DFT results

## Ba2Cu2PAs (P-6m2), +1.5% biaxial strain in the (10-10) plane
PET-OMAD-S (machine-learned potential) results
mean atomic volume: 24.0 Å3/atom

## CH3F2NOS (P-1), at 0.5 GPa
rVV10 results
mean atomic volume: 10.7 Å3/atom

## Mn4CoIr7 (C2, monoclinic)
PBEsol results
remark: not the ground state; doubtful
mean atomic volume: 12.8 Å3/atom

## Ru2CuAl (P2/m, monoclinic)
r²SCAN results
mean atomic volume: 13.3 Å3/atom

## Hg3PbS2Se2 (Cmm2, orthorhombic)
HSE06 results
remark: doubtful: it relaxed to a cell whose proportions differ from the given one's by over 8%
mean atomic volume: 29.7 Å3/atom

## Ga7P4Sb3 (R3m, rhombohedral)
PBEsol results
mean atomic volume: 23.6 Å3/atom

## Ir4Mn (R-3m)
MACE-MPA-0 (machine-learned potential) results
remark: not the ground state
mean atomic volume: 14.0 Å3/atom

## Ca2Ir4ZnPb3 (P-4m2, tetragonal)
r²SCAN results
mean atomic volume: 21.5 Å3/atom

## Sr2ReCdO6 (Fm-3m, cubic)
PBEsol results
mean atomic volume: 13.7 Å3/atom

## RbCl2 (I4/mmm, tetragonal), +3% biaxial strain in the (110) plane
HISS results
mean atomic volume: 40.9 Å3/atom

## MgSc2S4 (Fd-3m), -1.5% uniaxial strain along [001]
PET-MAD-S 1.6 (machine-learned potential) results
mean atomic volume: 21.6 Å3/atom
lab value: unstrained MgSc2S4 (Fd-3m): volume = 21.43 Å³/atom (diffraction)

## NbPt3 (P21/m), -3.6% biaxial strain in the (010) plane
r²SCAN results
mean atomic volume: 15.1 Å3/atom
lab value: unstrained NbPt3 (P21/m): volume = 15.35 Å³/atom (diffraction)

## Ti6RuPd (Pm-3, cubic)
HSE06 results
mean atomic volume: 15.7 Å3/atom

## TiHf2TaSi4 (Pmmm), -1.5% uniaxial strain along [100]
r²SCAN results
mean atomic volume: 16.1 Å3/atom

## VCoSi (Pnma, orthorhombic), +2% biaxial strain in the (010) plane
MACE-MPA-0 (machine-learned potential) results
mean atomic volume: 12.2 Å3/atom
lab value: unstrained VCoSi (Pnma): volume = 12.23 Å³/atom (293 K, diffraction)

## Ca3Y2MoO9 (P-3m1)
r²SCAN results
mean atomic volume: 14.7 Å3/atom

## Hf6P3Se4S2 (C2/m, monoclinic)
r2SCAN+D3(BJ) results
mean atomic volume: 21.3 Å3/atom

## C4H2N2O4 (P21/c), at 4.5 GPa
rVV10 results
mean atomic volume: 8.6 Å3/atom
lab value: C4H2N2O4 (P21/c) at ambient pressure: volume = 10.12 Å³/atom (293 K, diffraction)

## rock-salt tin telluride
OFR2 results
mean atomic volume: 31.3 Å3/atom
lab value: volume = 31.11 Å³/atom (diffraction)

## Sc6AsP2Sb3 (C2/m, monoclinic), -0.5% biaxial strain in the (010) plane
r²SCAN results
mean atomic volume: 22.1 Å3/atom

## LuAgS2 (I4_1md, tetragonal), at 3 GPa
PBEsol results
mean atomic volume: 19.5 Å3/atom

## HfSSe (P6_3mc, hexagonal), -0.75% uniaxial strain along [1-100]
rev-vdW-DF2 results
mean atomic volume: 23.6 Å3/atom

## C6H11NO2 (P-1), +0.5% uniaxial strain along [010]
rVV10 results
remark: doubtful: the cell isn't fully relaxed
mean atomic volume: 7.6 Å3/atom
lab value: unstrained C6H11NO2 (P-1): volume = 8.07 Å³/atom (293 K, diffraction)

## AgTlRuF6 (F-43m, cubic)
r²SCAN results
mean atomic volume: 15.3 Å3/atom

## Nb2MoGe2 (P4/mbm, tetragonal)
PET-OMAD-S (machine-learned potential) results
mean atomic volume: 15.9 Å3/atom

## U2Pt2Sn (P4/mbm, tetragonal)
PBEsol results
mean atomic volume: 21.2 Å3/atom

## CoIn2 (P6222), at 7.5 GPa
PBEsol results
mean atomic volume: 16.6 Å3/atom
lab value: CoIn2 (Fddd) at ambient pressure: volume = 18.46 Å³/atom (diffraction)

## Zr2Cu2GeSiSb2 (P-4m2)
PET-OMat-S (machine-learned potential) results
mean atomic volume: 18.6 Å3/atom

## V6Cr2Mo3In (Immm), at 12 GPa
r²SCAN results
mean atomic volume: 13.3 Å3/atom

## HfPd2In (P4/mmm)
SCAN results
mean atomic volume: 17.3 Å3/atom

## CaLaNi2Pb2 (P-3m1, trigonal)
HISS results
mean atomic volume: 22.7 Å3/atom

## BaZnO2 (P4/nmm)
PBEsol results
mean atomic volume: 14.8 Å3/atom
lab value: BaZnO2 (P3121): volume = 17.00 Å³/atom (diffraction)